Simulation summary

Crystal & Symmetry & System & Method & Remark & Computed band-gap energy [eV] & experiment \\
\hline
BaTi2O5 & C2/m & +1.12% shear strain between [100] and [010] & HSE & doubtful: the cells may differ in a second way, such as a distortion that only some of them made, so their differences needn't come from the stated change & 3.33 & unstrained BaTi2O5 (C2): band gap = 3.4 eV (single crystal, optical absorption edge) \\
Al$_2$S$_3$ & Cm, No. 8 & - & HSE & - & 2.86 & Al2S3 (wurtzite): band gap = 4.1 eV (298 K) \\
B$_4$BiAsSb$_2$ & Amm2, No. 38 & - & GW (G₀W₀@HSE06) & - & 1.11 & - \\
Ba4CuAgSc2O8 & I4/mmm & - & BLYP & - & 0.00 & - \\
Au$_2$SbSe & R$\bar{3}$m, No. 166 & - & HSE12s & - & 0.00 & - \\
Sc3Ag3Te2Se4 & C2/m & +2.25% shear strain between [001] and [010] & HSEsol & - & 1.19 & - \\
MnGe$_4$Se$_5$ & I4, No. 79 & - & HSE & not the ground state & 0.61 & - \\
Mn4GaGe3 & R3 & +2.4% biaxial strain in the (10-10) plane & PBEsol+DMFT & - & 0.00 & - \\
Nb$_2$VCN$_2$ & P$\bar{3}$m1, No. 164 & on the lattice of TaNb2CN2 & LDA & - & 0.00 & - \\
Ga8Te5Se3 & Pm & Pm order with 19% unlike pairs & HSE06+D3 & - & 1.24 & - \\
VTi$_2$Si$_2$ & P4/mbm, No. 127 & - & WC & - & 0.00 & - \\
Zn$_3$Cd$_2$Se$_3$Te$_2$ & R3m, No. 160 & - & HSE & - & 0.86 & - \\
GeSe$_2$ & I$\bar{4}$2d, No. 122 & - & HSE & - & 2.65 & GeSe2 (amorphous): optical gap = 2.2 eV (optical absorption) \\
In$_4$CsI$_5$ & R$\bar{3}$m, No. 166 & - & PBEsol0 & - & 2.44 & - \\
BaHOI & P6$_3$mc, No. 186 & - & HSE & - & 4.93 & - \\
Ti3SbO2 & P-3m1 & at 12 GPa & HISS & - & 0.00 & - \\
HgAg$_2$SiSTe$_3$ & Cm, No. 8 & - & HSE & - & 1.12 & - \\
MoRu4Co3 & Cmm2 & at 4.5 GPa & GGA-PBEsol & - & 0.00 & - \\
AuSe & C2/c, No. 15 & - & GGA-PBEsol & - & 0.00 & AuSe (α, C2/m): band gap = 0.6 eV (bulk) \\
Be$_3$N$_2$ & P6$_3$/mmc, No. 194 & +3% biaxial strain in the (0001) plane, other dimensions held & DD-r2SCANH & - & 5.52 & Be3N2 (Ia-3): band gap = 3.8 eV (film, ellipsometry) \\
Cr$_2$MoC & Cmcm, No. 63 & +1.5% uniaxial strain along [100] & GGA-PBEsol & - & 0.00 & - \\
C$_{18}$H$_8$N$_4$Te$_2$ & C2/m, No. 12 & +2% biaxial strain in the (001) plane, other dimensions held & r²SCAN & - & 0.00 & - \\
Sn$_3$CdS$_3$Te & R3m, No. 160 & - & LDA & - & 0.60 & - \\
wolframite-type TaScO$_4$ & - & -2.4% uniaxial strain along [010] & evGW0@r2SCAN & - & 6.38 & - \\